Calculated properties

Compound; Symmetry; Theory; Remark; Result; measured
monoclinic CaNa₂I₂Br₂; C2/m; r²SCAN+rVV10; -; "Ca quadrupolar coupling constant CQ (absolute value) 1.62 MHz; highest pure quadrupole resonance frequency of calcium 0.345 MHz; EFG Vzz (I) 15.2 ×10²¹ V/m²; asymmetry parameter η of the I EFG tensor 0.23; I quadrupolar coupling constant CQ (absolute value) 253 MHz; highest pure quadrupole resonance frequency of iodine 75.2 MHz"; -
monoclinic MgHgS₂O₈; C2/m; r²SCAN; -; formation energy -1.64 eV atom⁻¹; -
cubic Ga₂Nb₄C; Fd3̄m; r²SCAN; -; "ωp 2.58 eV; root-mean-square Fermi velocity 3.52 ×10⁵ m/s; interconnect figure of merit ρλ 27.6 ×10⁻¹⁶ Ω m²"; -
rhombohedral Rb₂MgC₂O₆; R3̄m; r²SCAN; -; me* 1.40 mₑ; -
trigonal PdPmSbO₆; P3̄1c; r²SCAN; -; energy offset between the first and second valence bands 0.00 eV; -
monoclinic Cu₅Ir; C2/m; r²SCAN; -; magnetization M 0.07 μB per atom; -
Y8ZnIn3; P63mc; r²SCAN; -; "Js 0.083 T; electron spin polarisation at εF 40 %"; -
trigonal Pb₂BaCs₃F₉; P3̄m1; r²SCAN; -; me* 1.50 mₑ; -
monoclinic NbTa₂Se₄; C2/m; r²SCAN; -; "average net Bader charge per Ta atom 1.31 e; average net Bader charge per Nb atom 1.35 e; average net Bader charge per Se atom -0.99 e"; -
orthorhombic Sc₂LaSe₄; Cmcm; r²SCAN; -; "interband part of Im ε(ω) at a photon energy of 3 eV 4.5; interband part of Im ε(ω) at a photon energy of 5 eV 8.4"; -
monoclinic C₈H₈Br₂O₂; P2₁/c; r²SCAN+rVV10; -; formation energy -0.17 eV atom⁻¹; -
gamma-manganese dioxide; C2/m; r²SCAN+U; -; elastic tensor component C46 5.4 GPa; -
rhombohedral ZrTb₃Li₃S₈; R3̄m; r²SCAN; -; "valence-band hole effective mass within the ab plane 2.4 mₑ; m*h,∥c 0.50 mₑ"; -
ZrCrB; P4/nmm; r²SCAN; -; "C_abs/V of a small sphere in water (400–700 nm) 13 μm²/μm³; C_abs/V of a small sphere in water (700–1350 nm) 3.7 μm²/μm³"; -
tetragonal Rh₄CoTi₅; P4/mmm; r²SCAN; -; "d(log moment)/d(log volume) 3.02; bulk modulus 186 GPa"; -
trigonal InPtPdBa₆; P312; r²SCAN; -; product of resistivity and electron mean free path along the least favourable axis 62.4 ×10⁻¹⁶ Ω m²; -
tetragonal Ga₁₆Co₃Y₄; P4/mmm; r²SCAN; -; "average net Bader charge per Y atom 1.53 e; average net Bader charge per Co atom -0.54 e; average net Bader charge per Ga atom -0.28 e"; -
rhombohedral Sc₈P₃Te₄S; R3̄m; r²SCAN; -; "reflectance at 450 nm 29 %; reflectance at 550 nm 31 %; reflectance at 633 nm 36 %; reflectance at 650 nm 37 %"; -
monoclinic Pb₂NaIO₆; P2₁/c; r²SCAN shifted to the HSE06 gap; -; "principal refractive index at 589 nm (axis close to the bc-plane normal) 2.15; RI at 589 nm (7° from the c axis) 2.16; b-axis refractive index at 589 nm 2.18"; -
orthorhombic UYCsSe₅; Cmcm; r²SCAN+rVV10; -; V/N 30.5 Å3/atom; -
tetragonal AlInAu₂La; P4/nmm; r²SCAN; -; density of states at the Fermi level with spin-orbit coupling 0.57 per eV per atom; -
Eu2ScMoO6; P21/c; r²SCAN+U; -; calculated energy gap for the semiconducting spin direction 4.11 eV; -
Sc2Br3Cl; C2/m; r²SCAN+rVV10; -; magnetization M 0.00 μB per atom; -
cubic Fe₁₅Mn; Pm3̄m; r²SCAN; -; "interband part of Im ε(ω) at a photon energy of 3 eV 17; interband part of Im ε(ω) at a photon energy of 5 eV 6.1"; -
monoclinic TcNbS₄; Pm; r²SCAN+rVV10; -; "average volume of niobium atoms by Bader partitioning 11.8 Å³; average volume of technetium atoms by Bader partitioning 13.3 Å³; average volume of sulfur atoms by Bader partitioning 21.2 Å³"; -
orthorhombic USm₂N₄; Pbam; r²SCAN; -; "EFG Vzz (U) -52.3 ×10²¹ V/m²; asymmetry parameter η of the U EFG tensor 0.68"; -
hexagonal Mg₃Y₄; P6/mmm; r²SCAN; -; V/N 29.0 Å3/atom; -
triclinic K₂ClF₆H; P1̄; r²SCAN; -; "H quadrupolar coupling constant CQ (absolute value) 0.052 MHz; highest pure quadrupole resonance frequency of hydrogen 0.041 MHz; EFG Vzz (Cl) -73.8 ×10²¹ V/m²; asymmetry parameter η of the Cl EFG tensor 0.01; Cl quadrupolar coupling constant CQ (absolute value) 146 MHz; highest pure quadrupole resonance frequency of chlorine 72.9 MHz"; -
CaFeAsF; P4/nmm; r²SCAN; -; compression modulus 72 GPa; CaFeAsF (Cmme): bulk modulus = 89.4 GPa (powder, 40 K, synchrotron XRD in helium)
cubic In₅ZnSe₈; F4̄3m; r²SCAN+rVV10; -; "average net Bader charge per Zn atom 0.83 e; average net Bader charge per In atom 1.18 e; average net Bader charge per Se atom -0.84 e"; -
C15 CaAl2; Fd-3m; r²SCAN; metallic, and in good metals electrons carry most of the heat; "Wiedemann–Franz estimate of κe at T = 300 K 73 W/m·K; B/G ratio 1.34; longitudinal wave speed cL 7.03 km/s; transverse elastic wave velocity vt 4.30 km/s; average sound speed v_avg 4.75 km/s; Debye characteristic temperature 511 K; lower limit of lattice thermal conductivity 1.1 W/m·K"; -
tetragonal In₅CuSr; P4/mmm; r²SCAN; -; "number of electrons in occupied 3d states per Cu atom 9.7; occupied Cu 3d band center relative to the Fermi level -3.43 eV; number of electrons in occupied 5s states per In atom 1.3; occupied In 5s band center relative to the Fermi level -5.22 eV; number of electrons in occupied 5p states per In atom 2.1; occupied In 5p band center relative to the Fermi level -2.89 eV"; -